crystal	symmetry	case	method	remark	volume [Å³/atom]	expt.
B2 MoW	-	-4.5% uniaxial deformation along [111]	EAM (force field)	-	15.6	-
CuAlTi2	P4mm, tetragonal	-	EAM (force field)	-	16.1	-
tetragonal BaO2	-	-1.5% uniaxial deformation along [110]	DFT-PBEsol	-	16.3	unstrained BaO2 (I4/mmm): volume 16.52 Å³/atom (diffraction)
SnNi2Sc2	P4/mbm, tetragonal	-	SevenNet-0 (machine-learned potential)	-	17.2	volume 17.00 Å³/atom (diffraction)
CaI2	Pnnm, orthorhombic	-	DFT-PBEsol	-	39.8	-
TaTi	P4/mmm, tetragonal	-	AM05	-	17.3	-
MnCsI3	P6_3/mmc, hexagonal	ε_biax = +3% in the (0001) plane	DFT-PBE	-	44.5	unstrained MnCsI3 (P63/mmc): volume 40.42 Å³/atom (diffraction)
Cd2SeTe	P3m1	+1.5% biaxial strain in the (0001) plane	SevenNet-l3i5 (machine-learned potential)	-	33.8	-
NiCoFe2	P-6m2, hexagonal	-	MEAM (force field)	-	11.4	-
Se	Pmma, orthorhombic	ε_biax = +1.5% in the (001) plane	PBE+D3(BJ)	doubtful: it relaxed to a cell whose proportions differ from the given one's by over 8%	22.2	unstrained Se (P21/c): volume 30.28 Å³/atom (diffraction)
NiPtCoFe	Pmmm, orthorhombic	ε_biax = -2% in the (001) plane	EAM (force field)	-	11.6	-
6H-SiC	-	-	PET-OMat-S (machine-learned potential)	-	10.5	volume 10.36 Å³/atom (6-layer polytype, diffraction)
CdSeO4	Cmcm, orthorhombic	-	RPBE	-	15.5	-
Sr3ZrRuO7	I4mm	-	r²SCAN+D3(BJ)	-	13.9	-
CuNiAl	P3m1, trigonal	-	SevenNet-0 (machine-learned potential)	-	12.5	-
Al6CuNi4Pt	Pm, monoclinic	+0.5% uniaxial deformation along [010]	PET-OMat-S (machine-learned potential)	-	12.7	-
TaC	F-43m, cubic	-	optB86b-vdW	-	14.0	TaC (Fm-3m): volume 11.04 Å³/atom (diffraction)
GaSc2N3	P-3m1, trigonal	-	SCAN	-	10.7	-
tetragonal HfSrO3	-	-	DFT (r2SCAN)	-	13.6	-
Cu2NiCo3	Cm, monoclinic	-2% uniaxial deformation along [010]	MACE-MPA-0 (machine-learned potential)	-	11.2	-
Ta5P6	P6_3/mcm, hexagonal	ε_biax = +0.75% in the (10-10) plane	MACE-MPA-0 (machine-learned potential)	-	16.4	-
ScInRb2Se4	I-42m, tetragonal	-	AM05	-	30.7	-
Sr2HfTiO6	P4/mmm	-	TPSS	-	13.1	-
Ge3Sn	P3m1, trigonal	-	r²SCAN+D3(BJ)	-	25.5	-
MoTiN2	P-3m1, trigonal	-	PET-OMat-S (machine-learned potential)	-	9.9	-
Mo4S5Se3	Pm, monoclinic	ε_biax = -0.8% in the (001) plane	GFN1-xTB (tight binding)	doubtful: it relaxed to a cell whose proportions differ from the given one's by over 8%	18.5	-
TiHf2ZrS8	C222, orthorhombic	+1% uniaxial deformation along [001]	DFT (LDA)	-	20.7	-
rhombohedral BiAlO3	R3c	-1.5% biaxial strain in the (0001) plane	r²SCAN+D4	-	10.6	-
RhCo2Ni	Pmm2	+1.2% uniaxial strain along [010]	PET-OMat-S (machine-learned potential)	-	11.9	-
InHf2C MAX phase	-	-	DFT (r2SCAN)	-	17.6	-
anti-K2NiF4-type Ba4Sb2O	-	-	DFT-PBEsol	-	35.7	volume 33.55 Å³/atom (diffraction)
rock-salt BaO	Fm-3m	-	DFT-PBE	-	21.6	-